Simulation summary

BLYP run on WCrSi4 (space group Cmmm), biaxial ε∥ = -1.6%, (001) plane finished: N(E) within ~0.2 eV of EF = 0.090 states/eV per atom
r²SCAN run on MgSiO3 (space group C2/m) finished: calculated VBM–CBM gap = 5.55 eV [experimental value: MgSiO3 (enstatite, Pbca): band gap 8.8 eV (300 K, normal-incidence specular reflectance)]
GGA-PBE run on TaCrMoC3 (space group P3m1), biaxial ε∥ = -2%, (0001) plane finished: V/N = 9.9 Å3/atom
PBE+D3(BJ) run on InSb finished: G_Hill = 20.09 GPa, VRH-averaged elastic modulus E = 52.12 GPa, elastic modulus C11 = 60.23 GPa, elastic modulus C12 = 34.14 GPa, elastic modulus C44 = 26.83 GPa, νH = 0.297 [experimental value: shear modulus 22.1 GPa (isotropic average of measured elastic constants), Young's modulus 61.9 GPa (zincblende, isotropic polycrystal average), C11 69.18 GPa (zinc blende), C12 36.6 GPa (single crystal), C44 30.2 GPa (cubic, single crystal, 298 K), Poisson's ratio 0.298 (isotropic average of measured elastic constants)]
r²SCAN run on HfCoGa5 (space group P4/mmm) finished: N(E) within ~0.2 eV of EF = 0.338 states/eV per atom
r2SCAN+rVV10 run on MgCo2O4 (space group Pmmn), -2.4% biaxial strain in the (100) plane finished: V/N = 9.1 Å3/atom
PW91+U run on EuYN2 (space group P-6m2), P = 5 GPa finished: V/N = 17.3 Å3/atom
GGA-PBEsol run on CoCu2Au3In6 (space group P2/m) finished: N(E) within ~0.4 eV of EF = 0.438 states/eV per atom
GGA-PBE run on PtFe2 (space group P-3m1) finished: crystallographic density Dx = 12.49 g/cm³, cell parameter a = 2.760 Å, c-axis length = 6.182 Å, ⟨d⟩ from the Fe site to its 12 NNs = 2.664 Å
SevenNet-0+D3(BJ) (machine-learned potential) run on MgCdS2 (space group R3m) finished: bulk modulus = 59 GPa
GGA-PBE run on AlCu (space group P-6m2), +2% uniaxial strain along [1-100], other dimensions held (remark: without LO-TO splitting) finished: highest-frequency Γ mode without LO–TO splitting = 293 cm-1
GGA-PBEsol run on ordered Hf0.25Ti0.75O2 (space group P-4m2) finished: calculated VBM–CBM gap = 2.34 eV
PET-OMat-S (machine-learned potential) run on ordered CuIn0.5Ga0.5O2 (space group P-3m1), +2.4% (10-10) biaxial strain, out-of-plane dimension fixed finished: energy relative to the unstrained structure = 15.39 meV atom⁻¹, mean biaxial stress (tension positive) = 7.553 GPa
GGA-PBE run on ZrNb3O8 (space group Pmm2) finished: crystallographic density Dx = 3.604 g/cm³, average distance from each atom to its closest neighbor = 1.948 Å, cell parameter a = 4.125 Å, lattice parameter b = 6.620 Å, c-axis length = 8.402 Å, ⟨d⟩ from the Nb site to its 5 NNs = 1.998 Å
GGA-PBEsol run on CsTlNb2O7 (space group P4/mmm), P = 4 GPa finished: V/N = 14.7 Å3/atom
LDA run on ordered Sc0.8Ga0.2N (space group R-3m), lattice fixed to that of Sc4InN5 finished: average electron effective mass = 0.32 m₀
mBJ run on cubic SnTiO3 (space group Pm-3m) finished: reciprocal of the direction-averaged inverse hole effective mass = 0.441 m₀
r²SCAN run on beta-Ag2Te (space group P21/c) finished: N(E) within ~0.4 eV of EF = 0.131 states/eV per atom
r²SCAN run on CdHgSe2 (space group R3m) finished: V/N = 29.3 Å3/atom
PET-OMAD-S (machine-learned potential) run on Li7NbO6 (space group R3) finished: G_Hill = 59.80 GPa, VRH-averaged elastic modulus E = 148.2 GPa, elastic modulus C11 = 162.2 GPa, elastic modulus C12 = 54.79 GPa, elastic modulus C13 = 61.79 GPa, elastic modulus C33 = 173.5 GPa
GGA-PBEsol run on RuAl2 (space group I4/mmm) (remark: without LO-TO splitting) finished: highest-frequency Γ mode without LO–TO splitting = 455 cm-1
LDA run on Cd3HgS4 (space group P-43m) finished: G_Hill = 17.75 GPa, VRH-averaged elastic modulus E = 48.79 GPa, elastic modulus C11 = 77.60 GPa, elastic modulus C12 = 57.99 GPa, elastic modulus C44 = 26.41 GPa
LDA run on BaFe2OS2 (space group Pmmn) finished: magnetic moment = 1.14 μB per atom
PET-MAD-S 1.6 (machine-learned potential) run on Zn3BiPAs2 (space group P-6m2) finished: lowest zone-center optical phonon frequency (negative if imaginary) = -31.10 cm-1
rigid-ion Morse (force field) run on ordered Sn0.25Ge0.25Si0.5O2 (space group Immm) finished: V/N = 9.5 Å3/atom
PET-OMat-S (machine-learned potential) run on ZrNb3Mo2C3 (space group P3m1) finished: G_Hill = 80.35 GPa, VRH-averaged elastic modulus E = 212.8 GPa, elastic modulus C11 = 364.1 GPa, elastic modulus C12 = 110.3 GPa, elastic modulus C13 = 128.7 GPa, elastic modulus C33 = 354.1 GPa
rev-vdW-DF2 run on ordered Sn0.5Si0.5SeF (space group Pmn21), lattice fixed to that of SnSiS2F2 finished: average distance from each atom to its closest neighbor = 2.073 Å, average Se-site bond length (first coordination sphere) = 2.345 Å
GGA-PBEsol run on GaSe, nanosheet (remark: without LO-TO splitting) finished: highest-frequency Γ mode without LO–TO splitting = 313 cm-1
SCAN run on BaSrHf2O6 (space group P4/mmm) (remark: doubtful) finished: reciprocal of the direction-averaged inverse hole effective mass = 1.283 m₀
r²SCAN run on TaNbO5 (space group Pmc21), under uniaxial strain of -4.5% in the [100] direction finished: average electron effective mass = 0.66 m₀
r²SCAN run on Ru3IrO8 (space group Cmmm), -2% biaxial strain in the (010) plane finished: N(E) within ~0.4 eV of EF = 0.484 states/eV per atom, energy relative to the unstrained structure = 20.36 meV atom⁻¹, mean biaxial stress (tension positive) = -15.67 GPa
LDA run on ScGe2SbSe5 (space group P3m1) finished: average electron effective mass = 0.58 m₀